DFT results

## GaAl (Aem2)
PBE results
atomic volume: 20.0 A^3/atom

## RuCuAl4 (P4/nmm), -1% biaxial strain parallel to (001)
r²SCAN results
atomic volume: 16.1 A^3/atom

## Tl3SbTe3 (R3m)
PBEsol results
atomic volume: 33.3 A^3/atom

## In2B2N3As (R3m), at 1 GPa
rev-vdW-DF2 results
atomic volume: 12.2 A^3/atom

## Pt3PdSi4 (Pm), +3.6% biaxial strain in the (100) plane
PBE results
atomic volume: 16.0 A^3/atom

## MnAg (Pm-3m)
r²SCAN results
remark: not the ground state
atomic volume: 16.7 A^3/atom

## cubic perovskite barium metatitanate
rSCAN results
atomic volume: 12.8 A^3/atom
expt.: volume = 12.89 Å³/atom (diffraction)

## YGe2TaO6 (Fm-3m)
LDA results
atomic volume: 13.5 A^3/atom

## ZrNbO4 (P-4m2), +1.5% biaxial strain in the (001) plane
optB88-vdW results
atomic volume: 11.3 A^3/atom

## AlAsO4 (P3121)
SevenNet-l3i5 (machine-learned potential) results
atomic volume: 14.5 A^3/atom
expt.: volume = 13.68 Å³/atom (diffraction)

## La2PtAuAl6 (Cm)
PBE results
atomic volume: 20.8 A^3/atom

## Y2PtPdBi2 (R3m)
PET-OMat-S (machine-learned potential) results
atomic volume: 25.5 A^3/atom